Simulation summary

crystal  symmetry  case  theory  remark  highest optical phonon frequency at Γ [cm⁻¹]  measured
ZrMo2SiC4  P3m1  +1% biaxial strain in the (10-10) plane, other dimensions held  DFT (PBEsol)  without LO-TO splitting  731  -
Pt3Se4Te2  P3m1  at 0.5 GPa  r2SCAN+D3(BJ)  without LO-TO splitting  218  -
tetragonal CrNb4  I4/m  -  r2SCAN meta-GGA  without LO-TO splitting  234  -
tetragonal CuIn2Ni  P4/mmm  -  PET-OMat-S (machine-learned potential)  without LO-TO splitting  162  -
hexagonal potassium lanthanum sulfide  P6_3/mmc  -  r2SCAN meta-GGA  without LO-TO splitting  274  -
monoclinic Pt2S2Se4Ti  Cm  on the lattice of ZrPt2S2Se4  r2SCAN+D3(BJ)  without LO-TO splitting  382  -
trigonal CGe5Si2  P3m1  +0.75% uniaxial strain along [11-20]  r2SCAN meta-GGA  without LO-TO splitting  743  -
tetragonal BiTaTi2  P4/mmm  -  r2SCAN meta-GGA  without LO-TO splitting  239  -
Nb6As5P  P-62m  -  r2SCAN meta-GGA  without LO-TO splitting  338  -
tetragonal ordered AlAs0.25Sb0.75  P-4m2  -  DFT (PBEsol)  without LO-TO splitting  345  -
cubic silicon nitride  -  +3% biaxial strain in the (111) plane, other dimensions held  MACE-MPA-0 (machine-learned potential)  without LO-TO splitting  869  unstrained Si3N4 (beta, P63/m): highest zone-centre phonon = 1045 cm⁻¹ (ceramic, 300 K, micro-Raman)
K3TaSeTe3  R3m  +2.4% uniaxial strain along [1-100], other dimensions held  r2SCAN meta-GGA  without LO-TO splitting  282  -